Computed values

[MACE-MPA-0 (machine-learned potential)] rhombohedral SnGeSi3 (space group No. 160): shear modulus (Hill average) = 31.12 GPa, Young's modulus (Hill average) = 81.68 GPa, elastic constant C11 = 117.2 GPa, elastic constant C12 = 49.39 GPa, elastic constant C13 = 46.90 GPa, elastic constant C33 = 133.4 GPa
[PBE] In5P4As (space group R3m): shear modulus (Hill average) = 29.89 GPa, Young's modulus (Hill average) = 76.31 GPa, elastic constant C11 = 103.0 GPa, elastic constant C12 = 37.04 GPa, elastic constant C13 = 30.59 GPa, elastic constant C33 = 110.1 GPa
[r2SCAN+D3(BJ)] gamma-ZnCl2: shear modulus (Hill average) = 11.09 GPa, Young's modulus (Hill average) = 28.42 GPa, elastic constant C11 = 64.97 GPa, elastic constant C12 = 2.83 GPa, elastic constant C13 = 14.44 GPa
[PET-OMat-S (machine-learned potential)] tetragonal Au (space group No. 139) (remark: doubtful: it relaxed to a cell whose proportions differ from the given one's by over 8%): shear modulus (Hill average) = 13.19 GPa, Young's modulus (Hill average) = 38.36 GPa, elastic constant C11 = 137.7 GPa, elastic constant C12 = 136.9 GPa, elastic constant C13 = 139.2 GPa, elastic constant C33 = 147.3 GPa; vs lab value: Au (Fm-3m): shear modulus 27 GPa, Young's modulus 74.5 GPa (polycrystal, cast)
[EAM (force field)] rhombohedral AgCu2Ti2 (space group No. 160): shear modulus (Hill average) = 32.41 GPa, Young's modulus (Hill average) = 87.83 GPa, elastic constant C11 = 164.3 GPa, elastic constant C12 = 79.45 GPa, elastic constant C13 = 63.03 GPa, elastic constant C33 = 170.2 GPa
[r2SCAN] trigonal GaBP2 (space group No. 156): shear modulus (Hill average) = 84.75 GPa, Young's modulus (Hill average) = 203.4 GPa, elastic constant C11 = 223.2 GPa, elastic constant C12 = 51.94 GPa, elastic constant C13 = 39.21 GPa
[SevenNet-0 (machine-learned potential)] cubic BaCaSn2O6 (space group No. 225): shear modulus (Hill average) = 81.23 GPa, Young's modulus (Hill average) = 204.1 GPa, elastic constant C11 = 259.1 GPa, elastic constant C12 = 79.82 GPa, elastic constant C44 = 76.07 GPa, Poisson's ratio (Hill average) = 0.256
[SevenNet-0 (machine-learned potential)] monoclinic Zn2InAl3O8 (space group No. 8): shear modulus (Hill average) = 62.56 GPa, Young's modulus (Hill average) = 167.0 GPa, Poisson's ratio (Hill average) = 0.335, longitudinal speed of sound in a polycrystal = 7.109 km/s, transverse speed of sound in a polycrystal = 3.545 km/s, elastic Debye temperature = 535.2 K
[PET-OMAD-S (machine-learned potential)] rhombohedral SnZnTe2 (space group No. 166): shear modulus (Hill average) = 19.36 GPa, Young's modulus (Hill average) = 51.39 GPa, elastic constant C11 = 70.70 GPa, elastic constant C12 = 36.67 GPa, elastic constant C13 = 38.92 GPa, elastic constant C33 = 76.28 GPa
[PBEsol] zinc-blende CdSe (space group No. 216): shear modulus (Hill average) = 15.30 GPa, Young's modulus (Hill average) = 41.82 GPa, elastic constant C11 = 63.77 GPa, elastic constant C12 = 46.54 GPa, elastic constant C44 = 22.47 GPa; vs lab value: CdSe (F-43m): Young's modulus 53 GPa (film, on GaSb (211)B substrate, nanoindentation); CdSe (P63mc): shear modulus 15.3 GPa
[PET-OMat-S+D3(BJ) (machine-learned potential)] Ga6Se5S (space group Cm): shear modulus (Hill average) = 18.66 GPa, Young's modulus (Hill average) = 46.66 GPa, Poisson's ratio (Hill average) = 0.250
[MACE-MPA-0 (machine-learned potential)] CuAu-ordered InGaP2: shear modulus (Hill average) = 36.21 GPa, Young's modulus (Hill average) = 93.48 GPa, elastic constant C11 = 126.9 GPa, elastic constant C12 = 38.45 GPa, elastic constant C13 = 57.80 GPa, elastic constant C33 = 108.5 GPa